Computed values

| Compound | Symmetry | Case | Theory | Remark | Result | experiment |
|---|---|---|---|---|---|---|
| InAuSb2 | P3m1 | - | PBEsol | without LO-TO splitting | top zone-centre optical mode 172 cm^-1 | - |
| AlIn2N3 | Immm, orthorhombic | using the Sc2AlN3 cell parameters | PBEsol | - | incompressibility 288 GPa | - |
| GaInN2 | P-4m2, tetragonal | under uniaxial strain of +1% in the [100] direction | PBE+D3(BJ) | - | volume per atom 13.8 A^3/atom | - |
| alpha-GeTe | - | - | MACE-MPA-0 (machine-learned potential) | - | G_H 14.93 GPa; Young's modulus E in the Hill approximation 38.57 GPa; C11 72.87 GPa; C12 20.49 GPa; C13 20.36 GPa; C33 32.20 GPa | shear modulus = 20 GPa (resonant ultrasound spectroscopy at room temperature), Young's modulus = 50.9 GPa (resonant ultrasound spectroscopy at room temperature) |
| Ba3P | P63/mcm, hexagonal | pressure: 6 GPa | r2SCAN | doubtful | density of states within about 0.2 eV of the Fermi energy 0.650 states/eV per atom | - |
| Cr6Pb4Sm | Amm2, orthorhombic | - | PBE | - | unit-cell parameter a 4.380 Å; lattice constant b 7.472 Å; unit-cell parameter c 14.54 Å | - |
| Al2In3N6Sc | P31m, trigonal | - | PBE | - | unit-cell parameter a 5.913 Å; unit-cell parameter c 5.492 Å; ρ 5.266 g cm⁻³; mean distance to the closest neighbouring atom 1.999 Å; minimum first-shell distance around N 1.891 Å; maximum first-shell bond length around nitrogen 2.201 Å | - |
| Bi2BrO4Pr | P4/mmm, tetragonal | - | PBEsol | - | ρ 8.366 g cm⁻³; mean distance to the closest neighbouring atom 2.419 Å; unit-cell parameter a 3.934 Å; unit-cell parameter c 9.012 Å; avg. NN distance at the Br site (20 neighbors) 3.619 Å | a = 3.938, c = 9.231 Å (diffraction) |
| AlB3N4 | P3m1, trigonal | - | PBEsol | - | lowest zone-center optical phonon frequency (negative if imaginary) 196.8 cm^-1; ε_∞ (isotropic average) 4.895; mean long-wavelength refractive index 2.212; birefringence (n_e − n_o) 0.050 | - |
| Ge6Mn6Sc | P6/mmm, hexagonal | under uniaxial strain of +2% in the [1-100] direction | PET-OMat-S (machine-learned potential) | - | volume per atom 14.4 A^3/atom | unstrained Ge6Mn6Sc (P6/mmm): volume = 14.33 Å³/atom (diffraction) |
| Sr2PbTiO6 | P4/mmm | - | AM05 | - | m_h* (harmonic average over directions) 0.539 mₑ; G_H 81.26 GPa; Young's modulus E in the Hill approximation 206.1 GPa; C11 286.0 GPa; C12 79.28 GPa | - |
| SbAlN2 | Pmc21 | - | HSE06@PBE | - | calculated E_g^dir 1.856 eV | - |